DFT results

Crystal & Space group & Case & experiment & Functional & Remark & Result \\
\hline
tetragonal PdNi$_2$Si$_2$ & I4/mmm, no. 139 & - & - & SevenNet-0 (machine-learned potential) & - & volume per atom 13 A^3/atom \\
monoclinic benzene chromium tricarbonyl & P2$_1$/m, no. 11 & at 1 GPa & C9H6CrO3 (P21/m) at ambient pressure: volume 11.10 Å³/atom (100 K, diffraction) & r²SCAN+rVV10 & - & volume per atom 10 A^3/atom \\
ScYSe3 & P21/m & - & - & HSE06 & - & lowest Γ-point phonon frequency excluding acoustic modes (imaginary reported as negative) 44.91 cm-1 \\
monoclinic Ba$_3$Sr$_2$ZnO$_6$ & C2, no. 5 & - & - & r2SCAN & doubtful & harmonic average of the effective mass of holes over crystal directions 1.854 m₀ \\
monoclinic copper molybdate & C2/c, no. 15 & - & CuMoO4 (P-1): formation enthalpy -226.6 kcal/mol & r²SCAN+rVV10 & - & heat of formation -1.6 eV/atom \\
rhombohedral Ba$_4$RhAg$_3$ & R$\bar{3}$m, no. 166 & - & - & HSE06 & - & theoretical energy band gap 0.0 eV \\
Ge4RuP4 & P1 & - & - & MVS & doubtful & m$_e$* 0.27 m₀ \\
orthorhombic MoPd$_2$Cu & Fmmm, no. 69 & - & - & MACE-MPA-0 (machine-learned potential) & - & Voigt–Reuss–Hill shear modulus 80.90 GPa; Young's modulus E in the Hill approximation 212.3 GPa; C11 249.6 GPa; C12 162.8 GPa; C13 145.7 GPa; C33 291.3 GPa \\
tetragonal MnCu$_{14}$Sn & P4/mmm, no. 123 & - & - & HSE06 & doubtful: it includes the strain energy of another functional's geometry & heat of formation 0.0 eV/atom \\
NaAlS2 & R-3m & - & - & WC & - & m$_e$* 0.22 m₀ \\
rhombohedral Pb$_3$CdTe$_4$ & R$\bar{3}$m, no. 166 & biaxially strained by +1.2% in the (0001) plane & - & HSE06 & - & volume per atom 33 A^3/atom \\
C2N2S2Se & Pnma & at 0.5 GPa & - & DD-RSH-CAM & - & theoretical smallest direct gap 4.538 eV \\